{"compound": "RbMgBi", "space_group": "P4/nmm", "system": "-2.25% biaxial strain in the (110) plane, other dimensions held", "method": "DFT-HSE06", "min. optical phonon freq. at Γ (imag. as negative) [cm⁻¹]": 53.19}
{"compound": "CdZn3Se2Te2", "space_group": "R3m", "method": "SCAN+rVV10", "formation energy from the elements [eV per atom]": -0.53}
{"compound": "HgZn3Te4", "space_group": "P-43m", "method": "PET-OMAD-S (machine-learned potential)", "min. optical phonon freq. at Γ (imag. as negative) [cm⁻¹]": 31.67}
{"compound": "CsNiH", "space_group": "Cmcm", "system": "same cell size and shape as FrNiH", "method": "DFT-HSE06", "min. optical phonon freq. at Γ (imag. as negative) [cm⁻¹]": 31.18}
{"compound": "SrCu2O4", "space_group": "I41/a", "method": "r2SCAN+D3(BJ)", "conduction-band effective mass [m_e]": 6.16}
{"compound": "PtAg3", "space_group": "Pm-3m", "system": "+2% uniaxial strain parallel to [001]", "method": "MACE-MPA-0 (machine-learned potential)", "strain energy [meV per atom]": 1.420, "σ (uniaxial, tension positive) [GPa]": 1.355}
{"compound": "2H-niobium(IV) sulfide", "system": "+2% uniaxial strain parallel to [11-20]", "method": "rVV10", "min. optical phonon freq. at Γ (imag. as negative) [cm⁻¹]": 32.41}
{"compound": "Si4GeSn3", "space_group": "R3m", "method": "DFT-HSE06", "formation energy from the elements [eV per atom]": 0.19}
{"compound": "4H-Ag", "space_group": "P63/mmc", "system": "+1.2% uniaxial strain along [11-20]", "method": "DFT-HSE06", "V/N [Å³/atom]": 17.8, "measured": "unstrained Ag (P63/mmc): volume 18.04 Å³/atom (diffraction)"}
{"compound": "CsLaMo2O8", "space_group": "P-3m1", "method": "DFT-r2SCAN", "min. optical phonon freq. at Γ (imag. as negative) [cm⁻¹]": 35.75, "average electronic part of the relative permittivity": 2.775, "long-wavelength refractive index n∞ averaged over polarisation directions": 1.666, "birefringence (ne − no)": -0.056}
{"compound": "In2Se", "space_group": "P-3m1", "system": "on the lattice of In2Te", "method": "DFT-HSE06", "DOS within ~0.2 eV of EF [states/eV per atom]": 0.156, "average band velocity magnitude at EF [10⁵ m/s]": 5.989}
{"compound": "CdGaBiSe", "space_group": "R3m", "method": "DFT-HSE06", "min. optical phonon freq. at Γ (imag. as negative) [cm⁻¹]": 36.05}
{"compound": "ScPdCu4", "space_group": "F-43m", "method": "r2SCAN+rVV10", "V/N [Å³/atom]": 13.2}
{"compound": "K3TaSe3S", "space_group": "Cm", "method": "r2SCAN+D3(BJ)", "formation energy from the elements [eV per atom]": -1.35}
{"compound": "Ti4Zr", "space_group": "I4/m", "method": "DFT-HSE06", "V/N [Å³/atom]": 18.5}
{"compound": "fergusonite LaNbO4", "space_group": "C2/c", "system": "-0.8% uniaxial strain along [001]", "method": "DFT-HSE06", "computed min. direct gap [eV]": 5.411, "measured": "unstrained LaNbO4 (monoclinic fergusonite, C2/c): band gap 4.35 eV (powder, UV-vis diffuse reflectance)"}